Simulation summary

Q: What does HSE06 hybrid DFT give for MgCaO2 (R-3m) (on the lattice of MgCdO2)?
A: The theoretical energy band gap is 6.12 eV.

Task: estimate the HSE12s result for Ba6MgZnO8 (R32).
Answer: theoretical energy band gap 3.62 eV

Q: What does r2SCAN meta-GGA give for chalcopyrite-type CuPN2 (uniaxial strain ∥ [001]: +0.8%)?
A: The theoretical energy band gap is 2.19 eV.

Q: What does vdW-DF2 give for In4SbPBi2 (I-4)?
A: The theoretical energy band gap is 0.00 eV.

Task: estimate the r²SCAN+D4 result for delafossite AgAlO2 (R-3m) (+2.4% biaxial strain in the (10-10) plane, other dimensions held).
Answer: theoretical energy band gap 1.62 eV
Experimentally, unstrained AgAlO2 (3-layer polytype, R-3m) has a band gap of 3.2 eV (powder, diffuse reflectance).

Q: What does HSE06 hybrid DFT give for Ti2Bi5O12 (C2/m)?
A: The theoretical energy band gap is 0.00 eV.

Q: What does r2SCAN meta-GGA give for Ba2SrRuSe6 (I4/m)?
A: The theoretical energy band gap is 0.00 eV.

Q: What does PBE0@PBE give for LuTlSe2 (R-3m)?
A: The theoretical energy band gap is 1.99 eV.

Task: estimate the HSE06 hybrid DFT result for BaMgAl3 (I-4m2) (+2% uniaxial strain along [100]).
Answer: theoretical energy band gap 0.00 eV

Q: What does HSE06 hybrid DFT give for Ga3AlP2Sb2 (P3m1)?
A: The theoretical energy band gap is 0.00 eV.

Q: What does GW (G0W0 from HSE06) give for RbNbS2 (P-6m2) (fixed KNbS2 cell)?
A: The theoretical energy band gap is 1.27 eV.

Task: estimate the HSE06 hybrid DFT result for NaLiCdO2 (C2/m) ((001) biaxial strain, ε = +1.5%).
Answer: theoretical energy band gap 2.41 eV

Task: estimate the DFT-LDA result for Mg2Cd3Se5 (R3m).
Answer: theoretical energy band gap 1.00 eV

Task: estimate the MVS result for KNaLiVS4 (I-4) (on the lattice of KNaLiVSe4).
Answer: theoretical energy band gap 1.67 eV

Task: estimate the HSE06 hybrid DFT result for Pd4Au3Al (I4/mmm).
Answer: theoretical energy band gap 0.00 eV

Task: estimate the TPSS result for lead(II) sulfide (P21/m) (under 1.5 GPa).
Answer: theoretical energy band gap 0.70 eV
In the lab, PbS (galena, Fm-3m) at ambient pressure shows a band gap of 0.4 eV.

Q: What does GW (G0W0 from HSE06) give for TlInSeCl6 (I-4) (on the lattice of TlInSeBr6)?
A: The theoretical energy band gap is 4.61 eV.

Task: estimate the HISS result for Pb5SnTe6 (C2/m).
Answer: theoretical energy band gap 0.99 eV

Q: What does vdW-DF-C09 give for SrCa3O4 (Pm-3m) ((001) biaxial strain, ε = +2%)?
A: The theoretical energy band gap is 3.13 eV.

Q: What does GGA-PBEsol give for Y2Rh (R-3m) (fixed La2Rh cell)?
A: The theoretical energy band gap is 0.00 eV.

Q: What does evGW0@r²SCAN give for calcium pyroantimonate (C2/m)?
A: The theoretical energy band gap is 5.40 eV.
In experiments on Ca2Sb2O7 (Imma), the band gap is 3.6 eV (powder).

Q: What does GGA-PBEsol give for Mg2Cd2SeTe3 (Fmm2)?
A: The theoretical energy band gap is 1.34 eV.

Q: What does HSEsol give for NiAu (P4/nmm) (under 8 GPa)?
A: The theoretical energy band gap is 0.00 eV.

Task: estimate the DD-RSH-CAM result for AgAl3As2Te2 (P-4m2) ((100) biaxial strain, ε = -1.6%).
Answer: theoretical energy band gap 1.54 eV